Computed values

[EAM (force field)] B2 MgAg (space group Pm-3m), ε_biax = +1.5% in the (111) plane: atomic volume = 20.1 A^3/atom; vs lab value: unstrained MgAg (Pm-3m): volume = 16.85 Å³/atom (diffraction)
[SevenNet-l3i5 (machine-learned potential)] InLiO (space group P4/mmm): lowest zone-centre optic mode frequency (negative when imaginary) = 127.0 cm^-1
[HSE06@PBE] AgLiSb₂F₁₂ (space group R-3m): calculated band-gap energy = 3.83 eV
[GLLB-SC] TiSi₂C₃ (space group P3m1): hole effective mass mh* harmonically averaged over directions = 0.760 m_e
[GW (G0W0 from LDA)] MoSeTe (space group P-6m2) (remark: doubtful): calculated band-gap energy = 1.11 eV
[PBE] SrMg₂P₂ (space group P-3m1) (remark: without LO-TO splitting): highest phonon wavenumber at q = 0 (without LO–TO splitting) = 302 cm^-1
[GW (G0W0 from PBE)] KLiSO (space group P3m1): calculated band-gap energy = 2.74 eV
[PBEsol] Sn3N4 (space group P31c) (remark: doubtful): ΔHf = 0.23 eV per atom
[PBEsol] Co₃Au₃Sb₂ (space group P4mm): ΔHf = 0.16 eV per atom
[PBE] C15 LaNi₂ (space group Fd-3m), ε_biax = +1% in the (111) plane: cell length a = 7.400 Å, ρ = 8.405 g/cc, average nearest-neighbor distance ⟨dNN⟩ = 2.742 Å, d_min(La–first shell) = 3.029 Å, d_max from La to its first coordination shell = 3.209 Å, strain perpendicular to the (111) plane = -1.024 %; vs lab value: unstrained LaNi2 (Fd-3m): a = 7.353 Å (diffraction)
[r²SCAN] Ti₂GaC MAX phase (space group P6₃/mmc), sheared by +5.4% between the [0001] and [11-20] axes: density of electronic states g(E) within roughly 0.2 eV on either side of the Fermi level = 0.311 states/eV per atom
[PBE] Sc₂InAlO₆ (space group R3), fixed Sc₂GaAlO₆ cell (remark: doubtful): hole effective mass mh* harmonically averaged over directions = 2.540 m_e
[PBEsol] WMoN₂ (space group P6₃/mmc), ε_biax = +3% in the (0001) plane: density of electronic states g(E) within roughly 0.2 eV on either side of the Fermi level = 0.383 states/eV per atom, strain energy = 39.77 meV/atom, mean biaxial stress (tension positive) = 20.48 GPa
[LDA] GaSbBN₃ (space group P3m1) (remark: doubtful: it includes the strain energy of another functional's geometry): ΔHf = 0.31 eV per atom
[PBEsol] NaAg2 (space group Fd-3m): density of electronic states g(E) within roughly 0.2 eV on either side of the Fermi level = 0.270 states/eV per atom
[r²SCAN] Ruddlesden-Popper strontium orthotitanate, ε_biax = +1.5% in the (100) plane: strain energy = 5.412 meV/atom, mean biaxial stress (tension positive) = 4.118 GPa
[WC] fluorite-type PtAl2 (space group Fm-3m): atomic volume = 17.2 A^3/atom; vs lab value: volume = 17.20 Å³/atom (diffraction)
[WC] Rh₂CoPtAl₄ (space group P4/mmm): total magnetic moment per atom = 0.07 μ_B/atom
[SevenNet-l3i5 (machine-learned potential)] Fe6GaSn (space group P-6m2): ΔHf = -0.09 eV per atom
[r2SCAN+D3(BJ)] MoSeS (molybdenum sulfide selenide) (space group C2/m), ε_biax = +1% in the (100) plane: calculated lowest direct bandgap = 1.477 eV
[MACE-MPA-0 (machine-learned potential)] Li4NbO4 (space group I4/m), +1.5% uniaxial strain along [100]: atomic volume = 11.0 A^3/atom
[PBEsol] orthorhombic magnesium germanium nitride (space group Pna2₁), +3% axial strain along [010] at fixed cross-section: me* = 0.23 m_e
[MACE-MPA-0+D3(BJ) (machine-learned potential)] BaYbPI (space group R3m): isotropic shear modulus μ (Hill approximation) = 22.89 GPa, E_VRH = 57.54 GPa, second-order elastic constant C11 = 68.47 GPa, second-order elastic constant C12 = 20.25 GPa, second-order elastic constant C13 = 28.93 GPa, second-order elastic constant C33 = 61.62 GPa
[LDA (VWN)] Ag₆InSn (space group P4/mmm), ε_biax = -1% in the (100) plane: density of electronic states g(E) within roughly 0.2 eV on either side of the Fermi level = 0.291 states/eV per atom